## Ba3TaS5 (P63/mcm)
r2SCAN+rVV10 results
volume: 25.4 Å³/atom

## SrMgSn (P63mc)
optB86b-vdW results
volume: 29.1 Å³/atom
measured: SrMgSn (Pnma): volume = 29.35 Å³/atom (diffraction)